Ni2Al (space group Pnma) / DFT (r2SCAN) / enthalpy of formation: -0.50 eV/atom
LaK2IO6 (space group Fm-3m, No. 225) / DFT (r2SCAN) / O2 release energy: 1.94 eV per molecule / relative mass loss Δm/m_0 for the first O2 release step: 10.9 %
CoNi5Ir (space group Cm), double counting: fixed, kelvin: 600 / PBEsol+DMFT at 600 K with a fixed double counting, paramagnetic / DMFT-calculated electronic gap of the paramagnet: 0.0 eV / DMFT mass enhancement: 1.9 / DMFT electronic specific heat coefficient per formula unit: 63.9 mJ/(mol K²) / largest PM-state long-lived site magnetic moment along one axis calculated with DMFT: 1.0 μB / largest DMFT instantaneous local moment m_inst along the spin quantisation axis: 1.67 μB
fluorite-type SrCl2 (space group Fm-3m) / DFT (r2SCAN) / enthalpy of formation: -2.85 eV/atom; vs experimental value: formation enthalpy -828.4 kJ/mol (298 K)
BaCo3O4 (space group Pmm2) / r2SCAN+U / ρ: 6.36 g/cm^3
CoAs2 (space group P21/c) / DFT (PBE) / mean atomic volume: 15.7 A^3/atom; vs experimental value: volume 15.42 Å³/atom (diffraction)
VNiF8 (space group Pc, No. 7) / r2SCAN+U / ρ: 3.46 g/cm^3 / ΔE vs. competing phases: 25 meV/atom
Gd2Cs3O5 (space group Pm, No. 6) / DFT (r2SCAN) / ρ: 6.53 g/cm^3 / ΔE vs. competing phases: 37 meV/atom / atomization energy per atom: 4.87 eV/atom
SnCo4Zr2Ge (space group R-3m, No. 166) / DFT (r2SCAN) / mean atomic volume: 14.6 A^3/atom
ReVCl6 (space group R3, No. 146) / r2SCAN+rVV10 / mean atomic volume: 22.3 A^3/atom
IrCu2Li2O6 (space group C2/m, No. 12) / DFT (r2SCAN) / magnetic moment: 0.00 μB per atom
AuTe2Br (space group Cmcm, No. 63) / r2SCAN+rVV10 / enthalpy of formation: -0.23 eV/atom